Calculated properties

At the HSE06@PBE level, SrYZnTaO6 (F-43m) shows a calculated lowest direct bandgap of 4.993 eV. According to HSE06@PBE, beta-gallia (C2/m) (+4.5% uniaxial strain along [100]) has a calculated lowest direct bandgap of 3.821 eV. In experiments on unstrained Ga2O3 (β, monoclinic, C2/m), the smallest direct gap is 4.76 eV. According to PBEsol, HfPtSe4 (P2/m) (remark: doubtful: the gap is so narrow that the bands may be crossed or inverted) has a calculated lowest direct bandgap of 0.526 eV. According to vdW-DF-C09, Ga4AlP5 (R3m) (+6.75% shear strain between [11-20] and [1-100]) has a calculated lowest direct bandgap of 1.370 eV. According to r2SCAN, SrBaTi2O6 (P4/mmm) (on the lattice of SrBaHf2O6) has a calculated lowest direct bandgap of 2.028 eV. Measurements on SrBaTi2O6 (alloy, Pm-3m) find a smallest direct gap of 3.96 eV (film, optical transmittance). At the PBE level, PbGeO3 (R32) shows a calculated lowest direct bandgap of 1.014 eV. According to HSE06+D3(BJ), Al4TeSeS2 (P3m1) (-0.75% uniaxial strain along [1-100]) has a calculated lowest direct bandgap of 1.864 eV. According to HSEsol, ZnSn2GeO4 (Cm) (at 8 GPa) has a calculated lowest direct bandgap of 1.819 eV. At the GLLB-SC level, Hf2TiS3Se3 (P3m1) (+2.4% biaxial strain in the (0001) plane) shows a calculated lowest direct bandgap of 0.721 eV. At the PBEsol level, Pb2ZrTiO6 (Imm2) shows a calculated lowest direct bandgap of 2.712 eV. At the AM05 level, yttrium orthotantalate (P-4m2) shows a calculated lowest direct bandgap of 2.743 eV. Measurements on YTaO4 (C2/c) find an optical gap of 5.0 eV (single crystal, absorption edge from Tauc plots of polarized transmittance). According to HSE06@PBE, ferroelectric LiNbO3 (R3c) (-1.5% uniaxial strain along [11-20], other dimensions held) has a calculated lowest direct bandgap of 5.490 eV. In the lab, unstrained LiNbO3 (R3c) shows a smallest direct gap of 4.12 eV (optical absorption). According to rSCAN, Pb6S3SeTe2 (P2/m) (+3% biaxial strain in the (001) plane) has a calculated lowest direct bandgap of 0.441 eV. At the HSE06 level, wurtzite InAs (P63mc) shows a calculated lowest direct bandgap of 0.279 eV. In the lab, InAs (wurtzite, P63mc) shows a band gap of 0.48 eV (nanostructure, 10 K, polarized photocurrent spectroscopy). According to LDA, Ga5AlSb6 (Cm) (+1.8% shear strain between [010] and [100]) (remark: doubtful: the gap is so narrow that the bands may be crossed or inverted) has a calculated lowest direct bandgap of 0.045 eV. According to LDA (VWN), a 2D slab of NaScI4 has a calculated lowest direct bandgap of 1.457 eV.